1. Sn5Ge11 (Pmm2), neutral Sn vacancy (site 1 of 3), 32-atom cell, Sn-rich: PBEsol formation energy 2.3 eV
2. ordered SnS₁.₂₅Te₀.₇₅ (Pm, #6): PBE+D3(BJ) density of states within about 0.4 eV of the Fermi level 0.305 states/eV per atom
3. strontium nitride fluoride (Sr₂NF) (R3̄m, #166), (112̄0) facet, 5.7 Å thick: AM05 (remark: doubtful: the gap is so narrow that the bands may be crossed or inverted) calculated smallest direct gap 0.137 eV
4. GaBNP (R3m, #160), (112̄0) facet, 8.0 Å thick: PET-OMAD-S+D3(BJ) (machine-learned potential) surface energy 1.9 J/m²
5. MgTaNbO₆ (P4̄2₁m, #113): LDA calculated band gap 2.4 eV
6. HfSSe (P2/m, #10), neutral S antisite on the Se site (S(Se)), pure-element reservoirs, 24-atom supercell: PBE+D3(BJ) formation energy -0.6 eV
7. ordered In₀.₂₅Ga₀.₇₅S (P3m1, #156), substitutional As impurity at the S site (As(S)) (site 2 of 4), on 1 of 16 sublattice sites: rev-vdW-DF2 (remark: doubtful: the moment doesn't fit the electron count, so bands are partly filled on this k-mesh) net spin moment of the cell 0.556 μB, largest spin moment on one atom 0.061 μB
8. CoNiAl₂ (Pmma, #51), neutral Al antisite on the Ni site (Al(Ni)), pure-element reservoirs, 32-atom supercell: PET-OMat-S (machine-learned potential) formation energy 1.5 eV
9. zinc-blende gallium antimonide (F4̄3m, #216), neutral Sb vacancy (V(Sb)), periodic cell with 32 atoms: PBEsol mean outward shift of the defect site's first shell of neighbours -0.352 Å, largest shift of a host atom 0.352 Å
10. zinc-blende ZnTe, (110) facet, 4.3 Å thick: HSE06 electron affinity 2.6 eV; vs expt.: ZnTe (F-43m): electron affinity 3.5 eV (300 K)
11. GeSiO4 (C2): r2SCAN calculated widest gap near the Fermi level 4.777 eV, calculated gap between filled and empty levels 4.777 eV
12. PbSi5C6 (Cm): PBEsol electron effective mass 0.31 electron masses
13. TiNi2AuZn2 (P4mm), (110) surface, 6.3 Å film: r2SCAN+rVV10 (remark: doubtful: it includes the strain energy of another functional's geometry) surface energy 1.8 J/m²
14. tetragonal molybdenum disilicide, substitutional Ta impurity at the Mo site (Ta(Mo)), 11.1% Ta doping: PBE density of states within about 0.4 eV of the Fermi level 0.182 states/eV per atom
15. rock-salt tin carbide, (001) facet, 11.9 Å thick: PBE (remark: doubtful: it includes the strain energy of another functional's geometry) surface energy 0.5 J/m²
16. WGeSi (C2/m), (100) surface, 16.0 Å film: PBEsol mean distance to the nearest neighbour 2.613 Å, distance between the film's outermost nuclei 14.95 Å, shortest distance between two atoms 2.525 Å
17. Pt3PdSi4 (P21/m): PBE (remark: doubtful: it includes the strain energy of another functional's geometry) formation energy -0.6 eV per atom
18. L10 FeNi (P4/mmm, #123): r2SCAN density of states within about 0.4 eV of the Fermi level 0.558 states/eV per atom, spin polarisation near the Fermi level -54.12 %, largest spin moment on one atom 2.880 μB; vs expt.: FeNi (alloy, Fm-3m): ordered moment 2.6 μB (for Fe, neutron diffuse scattering)
19. NiPt (R-3m), (10-10) surface, 6.2 Å film: EAM (force field) surface energy 2.5 J/m²
20. ordered Mg₀.₅Zn₀.₅Cl₂ (P2/m, #10), 2D sheet, 1 ML: PET-MAD-S 1.6+D3(BJ) (machine-learned potential) cleavage energy 0.2 J/m²
21. Al3PAs2 (Imm2): GFN1-xTB (tight binding) volume 21 Å³ per atom
22. fluorite cadmium fluoride (Fm3̄m, #225), (111) facet, 9.3 Å thick: rVV10 (remark: doubtful: it includes the strain energy of another functional's geometry) surface energy 0.5 J/m²
23. InAl₂As₃ (I4̄m2, #119), (100) facet, 4.1 Å thick: HSE06@PBE electron affinity 3.4 eV
24. 1T-TaS2 (P-3m1), sheet, 3 layers: r2SCAN density of states within about 0.2 eV of the Fermi level 0.463 states/eV per atom